First-principles data

Q: What does r²SCAN give for orthorhombic Cu3TaTe2Se2 (Cmm2, no. 35) (temperature: 300)?
A: The κ_L along the highest-κ direction at room temperature (r2SCAN, BTE) is 4.36 W/(m·K), the isotopically pure average lattice thermal conductivity at room temperature (r2SCAN, BTE) is 4.24 W/(m·K), the proportion of heat-carrying phonon scattering due to four-phonon interactions in an r2SCAN BTE calculation at room temperature is 7.0 %, the phonon mean-free-path at a normalised accumulated thermal conductivity of 0.5 at room temperature (Peierls–Boltzmann equation, r²SCAN) is 88.7 nm, the lattice thermal conductivity along the a axis at room temperature from the Boltzmann transport equation with r2SCAN is 4.36 W/(m·K) and the component of the lattice thermal conductivity tensor along b at room temperature (DFT-r2SCAN, BTE) is 4.22 W/(m·K).

Q: What does r2SCAN+rVV10 give for monoclinic Ca2WO5 (P21/c, no. 14)?
A: The average volume per atom is 13 Å^3/atom.

Task: estimate the DD-RSH-CAM with spin-orbit coupling result for Li3AuO3 (P42/mnm).
Answer: theoretical difference between the lowest direct and fundamental band gaps (E_dir − E_g) in DD-RSH-CAM 0.18 eV

Task: estimate the r2SCAN+D4 result for CdI2-type RhTe2.
Answer: incompressibility 57 GPa

Q: What does PBEsol, quasi-harmonic to first order give for Fe7Co (Im-3m)?
A: The average linear thermal expansion coefficient at room temperature (PBEsol) is 8.07 ×10⁻⁶ K⁻¹, the mean linear CTE (300–1000 K, PBEsol) is 8.6 ×10⁻⁶ K⁻¹, the average Grüneisen parameter at room temperature (PBEsol) is 1.46 and the (∂P/∂T)_V at room temperature from PBEsol is 5.06 MPa/K.

Q: What does r²SCAN give for tetragonal ordered HgSe0.75S0.25 (P-4m2, no. 115)?
A: The density is 7.77 g/cm³, the energy relative to the most stable decomposition products is 15 meV per atom, the cohesive energy of the solid is 1.79 eV/atom and the N(E_F) is 0.01 per eV per atom.

Q: What does HSE give for cubic BiRhSe (P213, no. 198)?
A: The theoretical VBM–CBM gap is 0.7 eV.

Q: What does r²SCAN give for pyrite-type NiSe2 (Pa-3)?
A: The theoretical minimum direct energy gap is 0.69 eV.

Q: What does r2SCAN0 give for orthorhombic Mg3V2O8 (Cmce, no. 64)?
A: The ion-clamped dielectric constant is 3.30, the lowest optical phonon frequency at Γ is 149 1/cm and the maximum zone-center phonon frequency with LO-TO splitting is 1009 1/cm.

Task: estimate the ensemble Monte Carlo (on r2SCAN's valleys corrected by HSE06, with an input set by hand) result for ZnAlAsS (I212121) (bands: hse06, direction: fastest, kelvin: 300, field: 100, length: 50, height: 0.4) (remark: with an input chosen by hand).
Answer: maximum electron drift velocity 1.45 10⁷ cm/s, applied field needed to bring electrons to 90% of their highest drift velocity 51 kV/cm, threshold field E_th for peak electron velocity 72 kV/cm, relative decrease in electron velocity between the peak-velocity field and twice that field 22 %, electron drift velocity at 100 kV/cm 1.34 10⁷ cm/s and average energy per electron in an electric field of 100 kV/cm 0.334 eV

Q: What does PBEsol with ACBN0's U's give for rhombohedral Ni2FeSbO6 (R3, no. 146)?
A: The theoretical E_g (ACBN0) is 1.43 eV.

Q: What does r²SCAN give for a (110)-oriented cubic Sc2PdAl surface (Fm-3m, no. 225)?
A: The vacuum work function is 3.9 eV.

Q: What does r²SCAN give for the (110) surface of W3Ni2N (P4132) (no spin)?
A: The γ_surf is 3.0 J m⁻².

Task: estimate the r²SCAN result for monoclinic Sc8RuAg2 (C2/m, no. 12).
Answer: magnetic moment per atom 0.0 μB/atom

Task: estimate the perturbation theory (r2SCAN) result for tetragonal HgBeTe2 (I-42d, no. 122).
Answer: ε_inf specified in the AMSET settings 9.5

Task: estimate the r²SCAN result for a (101)-oriented defect chalcopyrite ZnGa2Te4 surface.
Answer: γ_surf 0.4 J m⁻²

Q: What does phonons at Γ and the response to a field (r2SCAN) give for orthorhombic MgZnTeSe (Pca21, no. 29) (temperature: 900, bands: hse06, carriers: electrons, doping: 19)?
A: The static relative permittivity supplied to AMSET is 8.4 and the polar phonon effective energy ħω_eff is 32 meV.

Task: estimate the r²SCAN result for a (130)-oriented orthorhombic Dy4GaS2 surface (Cmcm, no. 63).
Answer: γ_surf 0.9 J m⁻²

Task: estimate the r²SCAN result for La2Pt2O7 (Fd-3m).
Answer: magnetic moment per atom 0.0 μB/atom

Task: estimate the isotropic Eliashberg theory in r2SCAN result for tetragonal ScZnAl2 (P4/mmm, no. 123).
Answer: isotropic Migdal–Eliashberg critical temperature 0.0 K

Task: estimate the PBE0 result for monoclinic PbZrO4 (P2/c, no. 13).
Answer: magnetic moment per atom 0.0 μB/atom

Q: What does r2SCAN+U give for rhombohedral BaNi2(AsO4)2 (R-3, no. 148)?
A: The average volume per atom is 13 Å^3/atom.
In the lab, it shows a volume of 12.82 Å³/atom (diffraction).

Q: What does HSE give for tetragonal PtVO4 (I41md, no. 109)?
A: The HSE06 BTE mean free path Λ_50 at 50% thermal conductivity accumulation at room temperature is 91.0 nm and the proportion of heat-carrying phonon scattering due to 4-phonon interactions at room temperature (Peierls-Boltzmann equation, HSE06 hybrid functional) is 5.0 %.

Task: estimate the r²SCAN result for orthorhombic LuAlSi (Cmcm, no. 63).
Answer: average volume per atom 18 Å^3/atom